{"formula": "Mg₄AsCl₅", "sg": "C2/m", "xc": "r2SCAN+rVV10", "formation energy per atom [eV atom⁻¹]": -1.80}
{"formula": "CaPb(BO₃)₂", "sg": "R3̄", "xc": "a calculation of effective masses (r2SCAN on HSE06+D3's structure, without spin-orbit coupling)", "hole effective mass in the lightest direction [m0]": 2.01, "hole effective mass in the heaviest direction [m0]": 6.62, "energy separation to the next band at the valence band maximum [eV]": 0.49, "minimum CB to CB+1 separation ΔE_min around the CBM [eV]": 4.45, "closest approach in energy of the top valence band to the next lower band around the VBM [eV]": 0.10}
{"formula": "BaY₂BeO₅(001)", "sg": "I4/mcm", "case": "another cut", "xc": "r2SCAN", "remark": "may be polar", "γ_surf [J m⁻²]": 3.22}
{"formula": "PdIn", "sg": "Pm3̄m", "xc": "r2SCAN", "formation energy per atom [eV atom⁻¹]": -0.57, "experimental value": "formation enthalpy -122.8 kJ/mol (powder, 320 K, liquid-tin solution calorimetry)"}
{"formula": "solute Sb in host Ag (T = 310 °C, +0.6 GPa applied)", "xc": "LDA", "remark": "positive pressure is hydrostatic tension", "solute–vacancy pair binding energy (E_bind) [eV]": 0.386, "barrier height of the exchange jump [eV]": 0.534, "relaxation volume of the solute [Å^3]": 7.70, "log10 of the impurity diffusion coefficient in cm² s⁻¹": -15.37}
{"formula": "La₄NiBe(001)", "sg": "Amm2", "xc": "r2SCAN", "γ_surf [J m⁻²]": 0.63}
{"formula": "MgMoO3", "sg": "P-1", "case": "(012) surface", "xc": "r2SCAN", "γ_surf [J m⁻²]": 1.20}
{"formula": "Sr₃ErRhO₆", "sg": "R3̄c", "xc": "r2SCAN", "remark": "4f moments left out", "net magnetization [Bohr magnetons per atom]": 0.00}